Simulation summary

Formula  Symmetry  Case  Method  Remark  Result  experiment
(100)-oriented AlZn2MgCa surface  I-4m2  thickness t = 8.4 Å  MVS  -  electronic DOS in a window of about ±0.2 eV centered on the Fermi energy 0.516 states/eV per atom  -
Co2MoTi3Si2Ge  Pm  -  r2SCAN  -  volume per atom 13.7 Å³ per atom  -
Ba2Rh2Zn  R-3m  (11-20) surface, 6.7 Å film  LDA  -  work function Φ 1.68 eV  -
Pt4HfSe9Te  P3m1  neutral Se monovacancy (VSe) (site 6 of 9), 45-site supercell, all Δμ = 0 relative to the elemental phases  rVV10  -  defect formation energy 1.73 eV  -
(110)-oriented ZnLiNaSe2 surface  C2/m  thickness t = 7.6 Å  PBEsol  -  surface energy σ 0.54 J m⁻²  -
Ir4SeO7  P1  dopants far apart  r2SCAN+D3(BJ)  doubtful: it includes the strain energy of another functional's geometry  E(pair) − E(isolated defects) -0.848 eV  -
(110)-oriented In2AgCa3 surface  P4/mmm  thickness t = 7.8 Å  PBEsol  -  surface energy σ 0.72 J m⁻²  -
(11-20)-oriented ZnCuOS surface  P3m1  thickness t = 10.0 Å  MACE-MPA-0 (machine-learned potential)  -  surface energy σ 0.38 J m⁻²  -
Ba2InPbP  P21/m  -  PBEsol  -  bulk modulus B 20 GPa  -
Sn3Ir2Ti3  P-62m  Hf replacing Ti (HfTi), 1 out of 9  LDA  -  electronic DOS in a window of about ±0.4 eV centered on the Fermi energy 0.735 states/eV per atom  -
(100)-oriented Au4LaBa surface  I-4m2  thickness t = 8.4 Å  r2SCAN  -  surface energy σ 0.78 J m⁻²  -
Pd4Gd2SiGe3  Amm2  -  PBEsol  -  bulk modulus B 127 GPa  -
(10-10)-oriented MgO surface  P6_3mc  thickness t = 11.3 Å  rigid-ion Morse (force field)  -  surface energy σ 1.34 J m⁻²  MgO (Fm-3m): mean surface energy = 1 J/m² (298 K)
α-SnSe  Pnma  sheet, 1 layer  MS2  -  ionization potential 4.53 eV  SnSe (orthorhombic (GeS-type, Pnma)): ionisation energy = 4.92 eV ((100) face, XPS secondary cut-off)
filled β-Mn-type Ni2Mo3N  -  neutral Mo monovacancy (VMo), 24-site supercell, all Δμ = 0 relative to the elemental phases  SevenNet-0 (machine-learned potential)  -  defect formation energy 1.87 eV  -
pyrite IrO2  -  N replacing O (NO), 1 out of 16  r2SCAN  -  ΔE_sub 1.92 eV  -